First-principles data

AgBGeO4 (space group I-4), neutral B vacancy, 28-atom cell by HSE -> computed widest gap near the Fermi level 1.167 eV, computed gap between filled and empty levels 0.795 eV, net spin moment of the cell 3 μB, largest spin moment on one atom 0.375 μB
La2YLuO6 (space group R3) by HSE -> computed widest gap near the Fermi level 5.446 eV, computed gap between filled and empty levels 5.446 eV
LiBiF4 (space group I41/a), O substituting for F, 1 in 16 by DD-r2SCANH (remark: doubtful) -> computed widest gap near the Fermi level 3.925 eV
HgZn3Te4 (space group Pmm2) by HSE -> computed widest gap near the Fermi level 1.431 eV, computed gap between filled and empty levels 1.431 eV
In5GaSe4S2 (space group P3m1) by HSE06+D3(BJ) -> computed widest gap near the Fermi level 1.317 eV, computed gap between filled and empty levels 1.317 eV
zircon-type ScVO4, S replacing O, substitution level 1/24 by r2SCAN+rVV10 -> computed widest gap near the Fermi level 2.240 eV, computed gap between filled and empty levels 2.240 eV [measured: undoped ScVO4 (I41/amd): optical gap = 3.49 eV (77 K, lowest band of the luminescence excitation spectrum)]
CsAgZrF6 (space group P312), neutral vacant Cs site, 54 atoms/cell by HSE -> computed widest gap near the Fermi level 5.277 eV, computed gap between filled and empty levels 0.000 eV, net spin moment of the cell 1 μB, largest spin moment on one atom 0.130 μB
Sn3Ge2Si7 (space group Pm), P substituting for Ge (next to 3 Si and 1 Sn), 1 in 8 by HSE -> computed widest gap near the Fermi level 0.697 eV, computed gap between filled and empty levels 0.000 eV
chalcopyrite MgSiAs2 (space group I-42d), Hf replacing Mg, substitution level 1/10 by TASK -> computed widest gap near the Fermi level 1.270 eV, computed gap between filled and empty levels 0.322 eV [measured: undoped MgSiAs2 (I-42d): band gap = 1.83 eV]
Mg2CdZn5O8 (space group P3m1), neutral Zn interstitial, 48-atom cell by GW (G₀W₀@PBE) (remark: doubtful: the step to a band edge, which was taken from another method's bands, may not hold here) -> computed widest gap near the Fermi level 1.307 eV, computed gap between filled and empty levels 1.307 eV
La5GaTe8 (space group I-4), neutral vacant Te site (site 1 of 2), 28 atoms/cell by LDA -> computed widest gap near the Fermi level 0.802 eV, computed gap between filled and empty levels 0.000 eV
WMoS3Se (space group P-3m1) by HSE06+D3(BJ) -> computed widest gap near the Fermi level 0.904 eV, computed gap between filled and empty levels 0.904 eV
BaO (space group P42/mnm) by r²SCAN -> computed widest gap near the Fermi level 1.968 eV, computed gap between filled and empty levels 1.968 eV [measured: BaO (rocksalt, Fm-3m): band gap = 4.0 eV]
Zr2S3Se (space group C2/m), P replacing Se, substitution level 1/6 by HSE06+D3(BJ) -> computed widest gap near the Fermi level 1.171 eV, computed gap between filled and empty levels 0.000 eV
Mg2CdZnSe4 (space group I-42m), As replacing Se, substitution level 1/16 by r²SCAN (remark: doubtful) -> computed widest gap near the Fermi level 1.775 eV
CaGeO3 wollastonite (space group P-1) by GW (G₀W₀@r2SCAN) -> computed widest gap near the Fermi level 6.152 eV, computed gap between filled and empty levels 6.152 eV